| Compound | Symmetry | observed | Functional | Result |
|---|---|---|---|---|
| CrV7As2P4 | Cmcm | - | PBE | net magnetic moment μ 0.00 Bohr magnetons per atom |
| Bi2Mn2Ba | I4/mmm | ordered moment 3.83 μB (ThCr2Si2-type, single crystal, for Mn, 4 K, single-crystal neutron diffraction) | PBE | maximum local spin moment 3.735 μ_B |